Computed values

Calculations on Fe4Ag5 (I4/mmm) (on the lattice of Fe4Pt5) with MACE-MPA-0 (machine-learned potential) yield a lowest zone-center optical phonon frequency (negative if imaginary) of 69.56 1/cm.
With PBEsol, we obtain for PtNiCu6 (P4/mmm) (remark: without LO-TO splitting) a highest optical phonon frequency at Γ of 261 1/cm.
With MN12-SX, we obtain for BBe2F2KO3 (R32) (-0.75% biaxial strain in the (10-10) plane) a computed energy gap of 7.74 eV. When unstrained BBe2F2KO3 (R32) is measured, the optical gap is 9.7 eV (7 K, lowest).
With r2SCAN-L, we obtain for WNb2VC4 (Pmm2) a DOS within ~0.2 eV of E_F of 0.778 states/eV per atom.
With MACE-MPA-0 (machine-learned potential), we obtain for BeHg2Te4Zn (Pmm2) a formation energy from the elements of -0.27 eV atom⁻¹.
With HISS, we obtain for ZrFe4Au (F-43m) (-1.5% biaxial strain in the (001) plane) an average volume per atom of 14.7 A^3/atom.
With OFR2, we obtain for Nb2V3Zn (Amm2) (remark: doubtful: it includes the strain energy of another functional's geometry) an excess enthalpy over a mechanical mixture of Cmmm V5Zn and Cmmm Nb5Zn of 44.04 meV/atom.
With PBEsol, we obtain for InNbO3 (R3m) an average volume per atom of 13.4 A^3/atom.
With PBEsol, we obtain for CInTi3 (Cmmm) (on the lattice of Ti3InN) a DOS within ~0.2 eV of E_F of 0.548 states/eV per atom.
Calculations on Fr2PbCl4 (I4/mmm) with r2SCAN+SOC yield a conduction-band effective mass of 0.32 m_e.
With HSE12s, we obtain for AlW (P-1) a DOS within ~0.4 eV of E_F of 0.380 states/eV per atom.
With PBEsol, we obtain for AsGaInSb (I212121) a lowest zone-center optical phonon frequency (negative if imaginary) of 47.78 1/cm, an average κ_L at 300 K of 9.658 W/(m K) and an isotropic average of the lattice thermal conductivity tensor at 300 K in the absence of isotopic disorder of 9.706 W/(m K).
Calculations on As2Co2Sr (I4/mmm) with r²SCAN yield a DOS within ~0.2 eV of E_F of 0.515 states/eV per atom, a spin polarization ratio near the Fermi energy of 21.09 % and a maximum site-projected spin moment of 0.738 μB.
With MS0, we obtain for La2ScY (Pmmm) (remark: doubtful: it relaxed to a cell whose proportions differ from the given one's by over 8%) a computed energy gap of 0.00 eV.
With PBEsol, we obtain for VTl2F4 (I4/mmm) an average volume per atom of 16.7 A^3/atom.
With r2SCAN+SOC, we obtain for Ta8SiC3 (P-3m1) an average volume per atom of 14.8 A^3/atom.